SnZn2Zr2 (No. 65) / DFT-r2SCAN / EPC constant λ 0.309 / electron mean free path at 300 K 5.628 nm
WV4Ta (No. 216) / DFT-r2SCAN / EPC constant λ 0.110 / electron mean free path at 300 K 21.88 nm
GaZnZr (No. 216) / DFT-PBEsol (remark: doubtful) / EPC constant λ 1.444 / electron mean free path at 300 K 1.492 nm
NiWB (No. 63), on the lattice of TaNiB / DFT-r2SCAN / EPC constant λ 0.387 / electron mean free path at 300 K 6.057 nm
Rh2MoW (No. 47) / DFT-r2SCAN / EPC constant λ 0.360 / electron mean free path at 300 K 12.36 nm
palladium, -0.8% biaxial strain in the (110) plane / DFT-r2SCAN / EPC constant λ 0.387 / electron mean free path at 300 K 7.826 nm
Ta2TiGe2Si4 (No. 21) / DFT-r2SCAN / EPC constant λ 0.251 / electron mean free path at 300 K 16.14 nm
TiZr2HfN4 (No. 25) / DFT-r2SCAN / EPC constant λ 0.447 / electron mean free path at 300 K 6.852 nm
Ga2Ir (No. 71) / DFT-r2SCAN (remark: doubtful) / EPC constant λ 0.759 / electron mean free path at 300 K 6.928 nm
Pd2B (No. 12) / DFT-r2SCAN / EPC constant λ 0.442 / electron mean free path at 300 K 7.361 nm
rock-salt tantalum(IV) carbide (No. 225), +1.6% biaxial strain in the (110) plane / DFT-r2SCAN (remark: doubtful) / EPC constant λ 1.146 / electron mean free path at 300 K 3.034 nm; vs lab value: unstrained TaC (rock salt, Fm-3m): electron–phonon coupling constant = 0.65 (powder, by McMillan's formula, specific heat and Tc with McMillan formula)
ZnCuNiSc (No. 216) / DFT-r2SCAN / EPC constant λ 0.597 / electron mean free path at 300 K 4.112 nm